{"formula": "PbTaS2", "sg": "P-6m2, no. 187", "xc": "optB86b-vdW", "volume [Å³/atom]": 20.5}
{"formula": "BaZn2(PO4)2", "sg": "P21/c", "xc": "r2SCAN", "volume [Å³/atom]": 14.8, "measured": "volume 14.78 Å³/atom (diffraction)"}
{"formula": "Rh2Pt", "sg": "Pnma, no. 62", "xc": "r2SCAN", "magnetic moment [μB/atom]": 0.00}
{"formula": "BaHgGe", "sg": "P6_3/mmc, no. 194", "xc": "r2SCAN", "magnetic moment [μB/atom]": 0.00}
{"formula": "La3B2N3", "sg": "P2/m, no. 10", "xc": "r2SCAN", "formation energy [eV/atom]": -1.21}
{"formula": "Cs2Si2Se5", "sg": "C2/c, no. 15", "xc": "HSE06", "theoretical band gap [eV]": 2.98}
{"formula": "KFePdO4", "sg": "P2/m, no. 10", "xc": "r2SCAN", "holes' distance to the next band at their edge [eV]": 0.62}
{"formula": "BeAl2S4", "sg": "I-4, no. 82", "xc": "HSE06", "formation energy [eV/atom]": -1.20}
{"formula": "SrPb2Bi2", "sg": "R-3m", "xc": "r2SCAN+rVV10", "density [g/cm³]": 8.50, "energy above competing phases [meV/atom]": 0, "cohesive energy [eV/atom]": 3.08, "states at Fermi level [per eV per atom]": 0.04}
{"formula": "Sc3Ti2N5", "sg": "I4/mmm, no. 139", "xc": "r2SCAN", "volume [Å³/atom]": 10.6}
{"formula": "HfBeC", "sg": "P-6m2, no. 187", "xc": "r2SCAN", "volume [Å³/atom]": 10.0}
{"formula": "AgCu2NbSe4", "sg": "P-42m, no. 111", "xc": "r2SCAN", "density [g/cm³]": 5.38, "energy above competing phases [meV/atom]": -9, "cohesive energy [eV/atom]": 3.98}
{"formula": "CuZn2GaTe4", "sg": "I-42m, no. 121", "case": "temperature: 300", "xc": "r2SCAN", "lattice thermal conductivity in its best direction at 300 K by the Boltzmann equation in r2SCAN [W/(m K)]": 12.22, "mean lattice thermal conductivity with one isotope of each element at 300 K by the Boltzmann equation in r2SCAN [W/(m K)]": 12.48, "share of the heat-carrying phonons' scattering that is by four-phonon collisions at 300 K by the Boltzmann equation in r2SCAN [%]": 16, "free path beyond which half of the heat is carried at 300 K by the Boltzmann equation in r2SCAN [nm]": 177.1}
{"formula": "Nb2Pt3Sn3", "sg": "Imm2, no. 44", "xc": "r2SCAN", "density [g/cm³]": 10.37, "cohesive energy [eV/atom]": 5.46, "states at Fermi level [per eV per atom]": 0.26}
{"formula": "IrAlSi", "sg": "F-43m, no. 216", "case": "wavelength: 633, thickness: 10", "xc": "PBEsol, for the best-conducting or the mean polarisation", "remark": "above a zero of ε1 at 2.32 eV that is too damped to count", "energy of the lowest plasmon for the best-conducting or the mean polarisation [eV]": 20.89}
{"formula": "K2H", "sg": "P-3m1", "xc": "r2SCAN+rVV10", "magnetic moment [μB/atom]": 0.00}
{"formula": "Li5TiB4", "sg": "R-3m", "xc": "r2SCAN", "resistivity at 300 K of a square wire 8 nm wide in r2SCAN [μΩ cm]": 19.2}
{"formula": "MoRu2B2", "sg": "Cmmm, no. 65", "xc": "r2SCAN", "magnetic moment [μB/atom]": 0.00}
{"formula": "cesium hexachlorocerate(IV)", "sg": "Fm-3m, no. 225", "xc": "HSE06", "theoretical least direct gap [eV]": 3.35}
{"formula": "La2CdS4", "sg": "I-42d, no. 122", "xc": "r2SCAN+rVV10", "formation energy [eV/atom]": -1.97}
{"formula": "Sr3GeSe3S", "sg": "R3m, no. 160", "xc": "at 0 K, r2SCAN+rVV10", "largest clamped Pockels coefficient r [pm/V]": 11.95, "clamped n³r in the best direction [pm/V]": 168.3, "largest clamped n³r over the permittivity along the field [pm/V]": 13.85}
{"formula": "InGaSe2", "sg": "R3m", "xc": "r2SCAN", "formation energy [eV/atom]": -0.66}
{"formula": "Na5LiB6O12", "sg": "C2, no. 5", "case": "element: Li", "xc": "a learned potential, harmonic, on a structure that the potential relaxed and DFT didn't", "lowest optical phonon at Γ (negative if imaginary) by a learned potential [cm⁻¹]": 63, "highest phonon at Γ without the LO shift by a learned potential [cm⁻¹]": 1606, "lowest phonon among the waves that double the cell (negative if imaginary) by a learned potential [cm⁻¹]": 41, "most imaginary phonon (negative, or 0 if there is none) by a learned potential [cm⁻¹]": 0, "top of the phonon spectrum by a learned potential [cm⁻¹]": 1612, "mean phonon frequency by a learned potential [cm⁻¹]": 539}
{"formula": "Ga13Sb10H3Te3", "sg": "Cm, no. 8", "xc": "r2SCAN with spin-orbit coupling", "spin splitting at the valence edge in r2SCAN [meV]": 15, "Rashba coefficient of the valence edge in r2SCAN [eV Å]": 1.02, "share of the valence edge's spins on one axis in r2SCAN [%]": 100, "overall share of the valence edge's spins on one axis in r2SCAN [%]": 99, "spin splitting at the conduction edge in r2SCAN [meV]": 7}